* Ca5Ir3S12 in P-62m, -0.8% uniaxial strain along [1-100]: HSE volume per atom 20.4 A^3/atom
* Y3FeIn5 in P-62m: HSE (remark: not the ground state; doubtful) volume per atom 24.3 A^3/atom
* CoPtCu5 in R3m, +2.4% biaxial strain in the (0001) plane: GGA-PBEsol volume per atom 12.3 A^3/atom
* CoNi2 in P-3m1: GGA-PBEsol volume per atom 10.4 A^3/atom
* 15R-ZnS in R3m: Stillinger-Weber (force field) volume per atom 19.8 A^3/atom; vs experiment: volume 19.85 Å³/atom (15-layer polytype, diffraction)
* Y2ZnSb4 in P-4m2: GGA-PBEsol volume per atom 25.3 A^3/atom
* YLuCl2Br4 in C2, +0.75% biaxial strain in the (001) plane: r²SCAN+D3(BJ) volume per atom 33.2 A^3/atom
* tetragonal strontium hafnium oxide, -1.5% uniaxial strain along [110]: DFT-LDA volume per atom 13.0 A^3/atom
* PtAlIn in P4/nmm, +2.25% uniaxial strain along [100]: GGA-PBEsol volume per atom 19.4 A^3/atom
* PbMn2F6 in P-31m, no spin: LDA+U volume per atom 13.0 A^3/atom
* Ni6IrCo in P4/mmm: MACE-MPA-0 (machine-learned potential) volume per atom 11.5 A^3/atom
* FeIr4Al3 in P4/mmm: DFT-LDA volume per atom 13.1 A^3/atom
* EuGaSi in P63/mmc: SevenNet-0 (machine-learned potential) volume per atom 22.4 A^3/atom
* MnZnGa4O8 in F-43m, +1% biaxial strain in the (111) plane: r²SCAN volume per atom 10.7 A^3/atom
* MgCdTe2 in Amm2, +2% uniaxial strain along [010]: PET-OMAD-S (machine-learned potential) volume per atom 34.1 A^3/atom
* CoRuP2 in P21/m, +0.5% uniaxial strain along [010]: GGA-PBEsol volume per atom 12.4 A^3/atom
* TaW2Ag in Fm-3m: GGA-PBEsol volume per atom 16.4 A^3/atom
* C14H24Ge2 in C2/m: r²SCAN+D3(BJ) (remark: doubtful: the cell isn't fully relaxed) volume per atom 9.8 A^3/atom
* Mg2NiCd in Fm-3m: DFT-LDA volume per atom 15.9 A^3/atom
* Cr4Zn2CN in P-3m1: PET-OMat-S (machine-learned potential) volume per atom 11.1 A^3/atom
* BaCu2O2 in I41/amd: SevenNet-0 (machine-learned potential) volume per atom 17.0 A^3/atom; vs experiment: volume 16.48 Å³/atom (diffraction)
* silicon(IV) bromide (SiBr4) in I-43m, at 0.5 GPa: PET-MAD-S 1.6+D3(BJ) (machine-learned potential) volume per atom 35.7 A^3/atom; vs experiment: SiBr4 (P21/c) at ambient pressure: volume 33.91 Å³/atom (147 K, diffraction)
* stannite Cu2ZnGeSe4 in I-42m, +3% uniaxial strain along [110]: HSE volume per atom 22.4 A^3/atom; vs experiment: unstrained Cu2ZnGeSe4 (I-42m): volume 21.73 Å³/atom (diffraction)
* Ag2CuPO4 in P1: r²SCAN volume per atom 12.7 A^3/atom
* Li6PO5Br in F-43m, +1% biaxial strain in the (001) plane: GGA-PBEsol volume per atom 11.0 A^3/atom
* CaPtSe3 in P63/mmc: MACE-MPA-0 (machine-learned potential) (remark: doubtful: it relaxed to a cell whose proportions differ from the given one's by over 8%) volume per atom 24.7 A^3/atom
* ScRhSnAl4 in P4/mmm, +0.5% biaxial strain in the (100) plane: SOGGA volume per atom 17.7 A^3/atom
* Ti2PtNiSi2 in R3m, +2.4% uniaxial strain along [11-20]: r²SCAN volume per atom 15.7 A^3/atom
* Pt2Ni3 in I4/mmm: HSEsol (remark: doubtful) volume per atom 12.6 A^3/atom
* L10 PtFe: r²SCAN+rVV10 (remark: not the ground state) volume per atom 13.8 A^3/atom; vs experiment: volume 13.70 Å³/atom (diffraction)
* Ac2HfN2S2 in I4/mmm: SevenNet-l3i5+D3(BJ) (machine-learned potential) volume per atom 19.3 A^3/atom
* ScHf2VC4 in P2/m: GGA-PBEsol volume per atom 11.3 A^3/atom